LuS2 (#12) by MACE-MPA-0+D3(BJ) (machine-learned potential) -> bulk elastic modulus 86 GPa
Pd5Ag2 (#15), (1 1 0) slab, 9.0 Å slab by PBEsol -> density of states within about 0.2 eV of the Fermi energy 1.454 states/eV per atom
Mg3Rh2NiIn3 (#189), (10-10) slab, 19.6 Å slab by PBEsol -> surface formation energy 1.39 J/m2
Pd6Au3In2Sb (#71) by r²SCAN -> density of states within about 0.4 eV of the Fermi energy 0.389 states/eV per atom
Bi3Sb5O14 (#1) by PBEsol -> atomic volume 15.0 A^3/atom
triiron aluminide (#71) by EAM (force field) -> bulk elastic modulus 146 GPa [experimental value: Fe3Al (Fm-3m): bulk modulus 136 GPa (298 K, isothermal)]
ZrV4Mo (#216), Nb incorporated on the vanadium sublattice (Nb_V), sublattice concentration 1/16 by HSE06 -> substitutional energy 0.19 eV
Fe2HfF8 (#121), (1 1 0) slab, 7.0 Å slab by r²SCAN+rVV10 -> electron affinity 4.77 eV
ZrIrNiAl (#216) by r²SCAN -> lattice constant a 6.231 angstrom
Cu3Sn, (0001) film, about 8 Å thick by AM05 -> density of states within about 0.2 eV of the Fermi energy 0.289 states/eV per atom
Bi2GeO5 (Cm), Cl substituting for O (site 3 of 4), 1 in 20 by PBEsol -> lattice constant a 7.886 angstrom, b-axis length 8.038 angstrom, lattice parameter c 5.849 angstrom, ⟨dNN⟩ at the dopant site 2.184 angstrom, volume change per atom 5.920 %
Sr3MnN3 (P63/m), S substituting for N, 1 in 12 by r²SCAN -> lattice constant a 7.761 angstrom, lattice parameter c 5.346 angstrom, ⟨dNN⟩ at the dopant site 2.161 angstrom, volume change per atom 4.398 %
Ti3Ni3Ge2Si (P-62m), (10-10) surface, 21.3 Å film by PBEsol -> surface formation energy 2.50 J/m2
P2Se (P21/m), Pb substituting for P (next to 3 P), 1 in 16 by r²SCAN+D3(BJ) -> substitutional energy 0.65 eV
Mg2Cd2STe3 (Cm), (010) surface, 6.7 Å film by r²SCAN -> electron affinity 3.39 eV
MoNi2Zn (P4/mmm), (110) surface, 11.1 Å film by r²SCAN -> average nearest-neighbor distance 2.489 angstrom, slab thickness between the outermost nuclei 9.594 angstrom, closest atom–atom distance 2.405 angstrom
LaPd9In2 (#123), neutral Pd vacancy (V_Pd) (site 1 of 4), 24 atoms per supercell by r²SCAN+SOC -> density of states within about 0.4 eV of the Fermi energy 0.590 states/eV per atom
2H-ScCuO2 by GW (G0W0@r²SCAN) -> computed maximum gap around the Fermi energy 3.476 eV, computed highest occupied to lowest unoccupied eigenvalue gap 3.476 eV [experimental value: ScCuO2 (phase not stated): optical gap 3.3 eV]
Y3Au7Ga4 (#2), Hg incorporated on the Ga sublattice (Hg_Ga) (5-fold site), sublattice concentration 1/8 by SCAN+rVV10 (remark: doubtful: it includes the strain energy of another functional's geometry) -> substitutional energy 1.09 eV
NiPt (C2/m), Ag substituting for Ni (next to 4 Ni and 8 Pt), 1 in 16 by HSE06 (remark: doubtful: it includes the strain energy of another functional's geometry) -> substitutional energy 0.12 eV
SrRh2B2N (I4/mmm), neutral N vacancy, 30-atom cell, from the pure elements by PET-OMAD-S (machine-learned potential) -> formation energy E_f 1.94 eV
indium tantalate (#65), (1 0 0) slab, 6.8 Å slab by PBEsol -> electron affinity 5.78 eV
FeNiZn2 (#123), (1 1 0) slab, 7.4 Å slab by r²SCAN+rVV10 -> vacuum work function 4.55 eV
HfGe2SiO8 (#12), Sn incorporated on the Ge sublattice (Sn_Ge), sublattice concentration 1/4 by PET-MAD-S 1.6 (machine-learned potential) -> substitutional energy 0.18 eV
SnHgS2 (#164) by PET-OMat-S (machine-learned potential) -> atomic volume 29.2 A^3/atom
LiMnF4 (#14), (0 1 0) slab, 11.6 Å slab by HSE06 -> average nearest-neighbor distance 1.852 angstrom, slab thickness between the outermost nuclei 11.46 angstrom, closest atom–atom distance 1.809 angstrom
ordered GaP0.6As0.4 (#44) by r²SCAN -> lattice constant a 3.917 angstrom, b-axis length 19.58 angstrom, lattice parameter c 5.530 angstrom
LaCuOTe (P4/nmm), neutral O vacancy, 32-atom cell by GW (G0W0@PBEsol) -> computed maximum gap around the Fermi energy 1.545 eV, computed highest occupied to lowest unoccupied eigenvalue gap 1.545 eV [experimental value: undoped LaCuOTe (P4/nmm): band gap 2.4 eV (powder, optical measurement)]
Mn3Co2Te6 (#148) by WC -> magnetic moment 0.81 μ_B/atom
CoTeBr (#8), I incorporated on the Te sublattice (I_Te), sublattice concentration 1/12 by PET-OMat-S (machine-learned potential) (remark: doubtful: it includes the strain energy of another functional's geometry) -> substitutional energy 0.79 eV
barium chromate (#88), W incorporated on the Cr sublattice (W_Cr), sublattice concentration 1/10 by optB88-vdW (remark: doubtful: it includes the strain energy of another functional's geometry) -> substitutional energy -1.24 eV
Mg5MnPt6 (#71), neutral Pt vacancy (V_Pt) (next to 7 Mg, 1 Mn and 4 Pt), 24-atom host supercell, chemical potentials taken from the elemental phases by rMS-RPBEl (remark: doubtful: it includes the strain energy of another functional's geometry) -> formation energy E_f 1.98 eV